First-principles data

Ag4Bi2O5 (space group Pmm2, #25)
functional: r2SCAN
V/N: 15.2 Å³/atom
measured: Ag4Bi2O5 (Pnna): volume 16.22 Å³/atom (diffraction)

Sc2Mo7C9 (space group P-6m2)
functional: r2SCAN
V/N: 10.6 Å³/atom

Br2N4SeZr4 (space group R-3m, #166)
functional: r2SCAN+D4
V/N: 17.3 Å³/atom

CuSb2Te4Tl (space group R3m, #160)
functional: r2SCANh
V/N: 31.4 Å³/atom

Cu3O19Ta7 (space group P2_1/m, #11)
functional: r2SCAN+U
V/N: 11.8 Å³/atom

RhSiTe (space group Pbca, #61)
functional: HSEsol
V/N: 18.2 Å³/atom

Ac2BiLaO4TeTh (space group P4/nmm, #129)
functional: HSE06
V/N: 23.2 Å³/atom

BiF4K (space group Pnma, #62)
functional: r2SCAN
V/N: 15.0 Å³/atom

NiO2Pd (space group I4_122, #98)
functional: r2SCAN+U
V/N: 11.8 Å³/atom

CsHgP (space group Cmcm, #63)
functional: r2SCAN+rVV10
V/N: 36.0 Å³/atom

BiSiSe2 (space group R-3m)
functional: r2SCAN+rVV10
V/N: 24.4 Å³/atom

Sr2MgTeO6 (space group C2/m)
functional: r2SCAN
V/N: 12.4 Å³/atom